MgNd2Cu2 (P4/mbm): calculated and measured properties

### Lattice constant a
| source | value | notes |
|---|---|---|
| PBEsol | 7.563 Å | calculated |
| experiment | 7.783 Å | diffraction |

### Volume
| source | value | notes |
|---|---|---|
| r2SCAN | 23.27 Å³/atom | calculated |
| MACE-MPA-0 (machine-learned potential) | 23.47 Å³/atom | calculated |
| PBEsol | 22.21 Å³/atom | calculated |
| experiment | 23.26 Å³/atom | diffraction |

### Lattice constant c
| source | value | notes |
|---|---|---|
| PBEsol | 3.884 Å | calculated |
| experiment | 3.84 Å | diffraction |